Calculated properties

PET-OMAD-S (machine-learned potential) predicts that Al₄PAs₃ [Pm] (remark: without LO-TO splitting) has a highest zone-center phonon frequency of 403 cm⁻¹.
GGA-PBEsol predicts that κ-Fe3AlC [Pm-3m] (remark: without LO-TO splitting) has a highest zone-center phonon frequency of 714 cm⁻¹.
GGA-PBE gives a two-dimensional structure of HfSe₂ (uniaxially strained in-plane by +0.8%, normal to a shortest lattice vector) (remark: without LO-TO splitting) a highest zone-center phonon frequency of 220 cm⁻¹.
GGA-PBEsol gives Ge₃Sn [Cmmm] (remark: without LO-TO splitting) a highest zone-center phonon frequency of 186 cm⁻¹.
GGA-PBEsol gives WHfCN [P4/mmm] (remark: without LO-TO splitting) a highest zone-center phonon frequency of 604 cm⁻¹.
GGA-PBE predicts that GaBP₂ [R3m] (+0.8% (0001) biaxial strain) (remark: without LO-TO splitting) has a highest zone-center phonon frequency of 710 cm⁻¹.
vdW-DF-cx gives SnSi5 [Imm2] (-3% biaxial strain in the (001) plane) (remark: without LO-TO splitting) a highest zone-center phonon frequency of 515 cm⁻¹.
PET-OMat-S (machine-learned potential) predicts that In₃GaAsSb₃ [Pmm2] (remark: without LO-TO splitting) has a highest zone-center phonon frequency of 202 cm⁻¹.
GFN1-xTB (tight binding) predicts that TiS₂ [P3̄m1] (+1% (0001) biaxial strain) (remark: doubtful: it relaxed to a cell whose proportions differ from the given one's by over 8%; without LO-TO splitting) has a highest zone-center phonon frequency of 309 cm⁻¹.
PET-OMAD-S (machine-learned potential) gives β-Sn₃N₄ (remark: without LO-TO splitting) a highest zone-center phonon frequency of 755 cm⁻¹.
PET-OMat-S (machine-learned potential) gives CuAu-ordered Ga₂AsSb [P4̄m2] (+3% (001) biaxial strain) (remark: without LO-TO splitting) a highest zone-center phonon frequency of 219 cm⁻¹.
PET-OMat-S+D3(BJ) (machine-learned potential) predicts that LiIn₅Te₈ [C2] (remark: without LO-TO splitting) has a highest zone-center phonon frequency of 358 cm⁻¹.
r2SCAN+D3(BJ) gives BaSi₂ [P6/mmm] (under 2 GPa) (remark: without LO-TO splitting) a highest zone-center phonon frequency of 456 cm⁻¹. Experiment gives BaSi2 (orthorhombic, Pnma) a highest zone-centre phonon of 486 cm⁻¹ (film, Raman microscopy).
PET-OMat-S (machine-learned potential) gives FePtPd6 [Cmcm] (remark: without LO-TO splitting) a highest zone-center phonon frequency of 211 cm⁻¹.
optB88-vdW gives BeZnS₂ [P3m1] (remark: doubtful; without LO-TO splitting) a highest zone-center phonon frequency of 628 cm⁻¹.
GGA-PBEsol predicts that InGaAs2 [P3m1] (-1.5% biaxial strain in the (0001) plane, other dimensions held) (remark: without LO-TO splitting) has a highest zone-center phonon frequency of 255 cm⁻¹.
PBEsol+D3(BJ) gives InGaAsSb [Pmm2] (remark: without LO-TO splitting) a highest zone-center phonon frequency of 230 cm⁻¹.
revPBE predicts that zinc-blende InSb [F-43m] (remark: without LO-TO splitting) has a highest zone-center phonon frequency of 162 cm⁻¹. In experiments on it, the highest zone-centre phonon is 180 cm⁻¹ (zinc blende, Raman spectroscopy).
PET-OMat-S (machine-learned potential) gives cubic fluorite SnO₂ (remark: without LO-TO splitting) a highest zone-center phonon frequency of 504 cm⁻¹. As measured, SnO2 (rutile, P42/mnm) has a highest zone-centre phonon of 779.2 cm⁻¹ (powder, Raman).
PET-MAD-S 1.6 (machine-learned potential) gives Ge₄S₄SeTe₃ [R3m] (remark: without LO-TO splitting) a highest zone-center phonon frequency of 328 cm⁻¹.
GFN1-xTB (tight binding) predicts that omega-phase Ti ((112̄0) in-plane biaxial strain of +1.6%, no out-of-plane cell relaxation) (remark: without LO-TO splitting) has a highest zone-center phonon frequency of 268 cm⁻¹.
PET-OMat-S (machine-learned potential) predicts that WNbSi₂ [R3̄m] (remark: without LO-TO splitting) has a highest zone-center phonon frequency of 386 cm⁻¹.
DFT-LDA gives Al₃SbAs₂ [P3m1] (+6.75% shear deformation between [112̄0] and [11̄00]) (remark: without LO-TO splitting) a highest zone-center phonon frequency of 375 cm⁻¹.
r2SCAN meta-GGA gives PtAs2 [Pa-3] (remark: without LO-TO splitting) a highest zone-center phonon frequency of 288 cm⁻¹.
GFN1-xTB (tight binding) predicts that rock-salt TiN [Fm-3m] (+1.5% uniaxial strain along [111]) (remark: without LO-TO splitting) has a highest zone-center phonon frequency of 278 cm⁻¹.
GGA-PBEsol predicts that bütschliite K₂CaC₂O₆ (ε_[11̄00] = +4.5%, uniaxial) (remark: without LO-TO splitting) has a highest zone-center phonon frequency of 1416 cm⁻¹. In the lab, unstrained K2CaC2O6 (R-3m) shows a highest zone-centre phonon of 1401 cm⁻¹ (Raman spectroscopy).
r2SCAN meta-GGA predicts that Ba₃ZrSn₂O₉ [P4/mmm] (remark: without LO-TO splitting) has a highest zone-center phonon frequency of 713 cm⁻¹.
PET-OMat-S (machine-learned potential) gives AgScSe2 [P4/mmm] (remark: without LO-TO splitting) a highest zone-center phonon frequency of 178 cm⁻¹.
GGA-PBE gives VN [Fm3̄m] (remark: without LO-TO splitting) a highest zone-center phonon frequency of 362 cm⁻¹.
DFT-LDA predicts that CsAu [Pm-3m] (-2.25% uniaxial strain along [111], other dimensions held) (remark: without LO-TO splitting) has a highest zone-center phonon frequency of 77 cm⁻¹.
GGA-PBE predicts that CdZnS₂ [P4̄m2] (remark: without LO-TO splitting) has a highest zone-center phonon frequency of 292 cm⁻¹.
CHGNet 0.3.0 (machine-learned potential) gives AlB2-type TaB₂ [P6/mmm] (remark: without LO-TO splitting) a highest zone-center phonon frequency of 626 cm⁻¹.